DFT results

r2SCAN+U run on MnPd3O4 (Cmmm) finished: theoretical band gap = 0.19 eV
HSE run on Rb2TiBr6 (Fm-3m) finished: theoretical band gap = 2.60 eV
r2SCAN+rVV10 run on KWOF2 (I212121) finished: theoretical band gap = 0.72 eV
r²SCAN run on TaNF (C2/m) finished: theoretical band gap = 0.00 eV
r²SCAN run on K3LaSb2 (I-42d) finished: theoretical band gap = 1.56 eV
HSE run on cubic ruthenium ditelluride finished: theoretical band gap = 0.74 eV; vs observed: band gap = 0.39 eV (single crystal, optical absorption)
HSE run on YAcSeS2 (Pnma) finished: theoretical band gap = 1.64 eV
HSE run on RbScHfO4 (C2/m) finished: theoretical band gap = 6.48 eV